Simulation summary

When CsVBr3 (cesium vanadium bromide) in P6_3/mmc, no. 194 (biaxially strained by +1.5% in the (10-10) plane) is calculated with PBEsol (remark: not the ground state), the wavenumber of the lowest-lying optical phonon at the Brillouin zone centre (negative if imaginary) is 24.57 1/cm.

We ran PET-OMAD-S+D3(BJ) (machine-learned potential) on α-quartz SiO2 in P3221 (+2% biaxial strain in the (0001) plane) and found that its wavenumber of the lowest-lying optical phonon at the Brillouin zone centre (negative if imaginary) is 122.4 1/cm.

When 1T-HfSe2 in P-3m1, no. 164 is calculated with rev-vdW-DF2, the wavenumber of the lowest-lying optical phonon at the Brillouin zone centre (negative if imaginary) is 94.88 1/cm.

We ran PBE+D3(BJ) on 2H-SnS2 ([11-20] axis strained uniaxially by -2%) and found that its wavenumber of the lowest-lying optical phonon at the Brillouin zone centre (negative if imaginary) is 196.9 1/cm, its mean high-frequency relative permittivity is 8.249 and its zero-frequency electronic refractive index (directional average) is 2.872. Experimentally, unstrained SnS2 (P-3m1) has an electronic permittivity of 7.6 (in the basal plane) and a refractive index of 2.16 (at 589 nm, least principal value).